First-principles data

DFT-r2SCAN run on HfGeO4 (I41/amd), temperature: 300 finished: highest principal lattice thermal conductivity (LTC) at 300 K from an r2SCAN phonon BTE calculation = 14.31 W m-1 K-1, κL (avg., isotopically pure, 300 K, r2SCAN-BTE) = 13.02 W m-1 K-1, r2SCAN BTE 4ph share of heat-carrying phonon scattering at T = 300 K = 4.2 %, phonon mean free path at 50% cumulative lattice thermal conductivity at 300 K (BTE, r2SCAN) = 49.2 nm, phononic thermal conductivity κph parallel to the crystallographic a axis at 300 K from the BTE at the r2SCAN level = 12.24 W m-1 K-1, κL along b at 300 K (r2SCAN, phonon BTE) = 12.24 W m-1 K-1
DFT-HSE06 run on ZnAlNOF6 (Pnma) finished: computed E_gap = 4.3 eV
DFT-r2SCAN run on GeSi2O6 (C2) (remark: without LO-TO splitting) finished: highest phonon wavenumber at q = 0 (without LO–TO splitting) = 1218 1/cm
a model fitted to full electron-phonon transport (PBEsol, on bands fitted to HSE06's, with spin-orbit coupling) run on ordered W0.5Mo0.5Se2 (P-6m2), carriers: holes finished: maximum p-type power factor (direction-averaged, from a model fitted to full matrix elements) = 64 μW/(cm K²)
HSEsol run on ordered Cd0.5Zn0.5P2 (Pc) finished: mean atomic volume = 21 A^3/atom
DFT-r2SCAN run on Cu3Mg4Hg4Ga3Te14(170) slab (C222) finished: specific surface energy = 0.3 J/m²
DD-r2SCANH with spin-orbit coupling run on tetragonal TlInSe2 (I4/mcm) finished: computed E_gap = 1.2 eV [measured: band gap = 1.22 eV (single crystal, 300 K, indirect)]
GW (G0W0 from r2SCAN) run on TaO(AsO4) (C2), start: r²SCAN finished: computed E_gap = 5.8 eV
the Boltzmann equation for a metal (r2SCAN, scaled by Ziman's formula, with PBEsol's spin-orbit correction) run on Lu3CdO (Pm-3m), spin-orbit: if heavy finished: phonon contribution to the resistivity at 77 K from Ziman's formula with the r2SCAN functional and any spin-orbit coupling (SOC) correction = 4.66 μΩ cm
DFT-r2SCAN run on pyrite-type MgTe2 (Pa-3), (302) surface finished: specific surface energy = 0.4 J/m²
r2SCAN+rVV10 run on TaWSi4 (P4/mmm), (110) surface finished: specific surface energy = 2.7 J/m²
DFT-HSE06 run on Li4Al8Nb3VN16 (P21) finished: computed E_gap = 3.1 eV
DFT-PBEsol run on MgNiH3 (Pm-3m) finished: bulk modulus K = 118 GPa
r2SCAN+U+rVV10 run on WOCl2 (Immm) finished: maximum atomic magnetic moment μ_max = 0.87 μB, magnetic polarization J = 0.00 T, magnitude of the spin polarisation of the Fermi-level density of states = 0.00 %
DFT-PBEsol run on Cs2Bi2V2WO12 (C2/c) finished: shear modulus G = 19 GPa, Young's modulus E = 48 GPa
DFT-r2SCAN run on Ti3V5Al (Imm2) finished: magnetization M = 0.0 Bohr magnetons per atom
DFT-r2SCAN run on Li2CaAs (R3m) finished: E_form = -0.8 eV atom⁻¹
r2SCAN+rVV10 run on Bi2Nb3Te5(01-12) slab (R3m) (remark: may be polar) finished: specific surface energy = 1.0 J/m²
r2SCANh run on GaAl3P2S3 (P21) finished: computed E_gap = 3.6 eV
r2SCAN's bands fitted to HSE06's (with spin-orbit coupling) run on LuBi (P-6m2) finished: band gap Eg used in the calculation (HSE06 including spin–orbit interaction, overlap counted as negative) = -0.22 eV
r2SCAN+rVV10 run on AgBi5Te2 (R-3m) finished: mean atomic volume = 33 A^3/atom
r2SCAN+DMFT at 600 K run on orthorhombic CaVO3 (Pnma), double counting: following, bands: r2scan, kelvin: 600 (remark: with mostly assumed scattering) finished: paramagnetic DMFT electronic thermal conductivity at 600 K = 13.9 W m-1 K-1
Boltzmann equation in r2SCAN+rVV10 run on SnGeTeSe (R3m), temperature: 300 finished: isotropic average of the lattice thermal conductivity tensor at 300 K (Boltzmann transport, r2SCAN meta-GGA) = 2.01 W m-1 K-1, lowest principal lattice thermal conductivity at 300 K from the phonon Boltzmann equation with r2SCAN force constants = 1.28 W m-1 K-1, max-to-min anisotropy ratio of the phonon thermal conductivity at 300 K from r²SCAN BTE calculations = 1.85, r2SCAN BTE mode-averaged phonon linewidth normalized by frequency at 300 K = 2.52 %, wave-like tunneling fraction of the lattice thermal conductivity at 300 K from the Boltzmann transport equation with r2SCAN = 6.53 %
DFT-r2SCAN run on ordered Sn0.5Ge0.5S (R3m) finished: crystallographic density Dx = 3.86 g cm⁻³, E_compound − E_competing phases = 125 meV atom⁻¹, cohesive energy Ec = 3.54 eV atom⁻¹
DFT-HSE06 run on Li2O2 (P-62m) finished: computed minimum direct energy gap = 5.20 eV [measured: Li2O2 (P63/mmc): optical gap = 3.0 eV (powder, 295 K, UV/Vis diffuse reflectance)]
HSE06+D3 run on NbReSe4 (Pmma) finished: mean atomic volume = 19 A^3/atom
DFT-HSE06 run on BaTa2Se4 (Pbcm) finished: computed E_gap = 0.9 eV
DFT-r2SCAN run on Sn2GeOsS4 (P1) finished: E_form = -0.4 eV atom⁻¹
strained cells' stresses (r2SCAN) run on Li3Zr4Ni4In3Pb (R3m), temperature: 300, bands: hse06, carriers: electrons, doping: 19 finished: longitudinal modulus CL as entered in AMSET = 212 GPa
DFT-HSE06 run on ordered Rb0.75Li0.25Br (P4/nmm) finished: computed minimum direct energy gap = 5.34 eV
r2SCAN+rVV10 run on Li2MgSnTe4 (Pm) finished: E_form = -0.7 eV atom⁻¹
DFT-HSE06 run on GdAuO3 (Pnma) finished: computed E_gap = 2.7 eV